First-principles data

Experimentally, V2AlC (P63/mmc) has a formation enthalpy of -188 kJ/mol (give or take 0.037, at 298 K, from a reaction's equilibrium temperature). Calculations on vanadium aluminum carbide MAX phase with optB88-vdW yield a heat of formation of -0.54 eV/atom.
As measured, Ti4Ni2O (Fd-3m) has a = 11.3 Å (E9_3). Calculations on η-Ti4Ni2O with DFT (PBE) yield a lattice parameter a of 11.329 angstrom.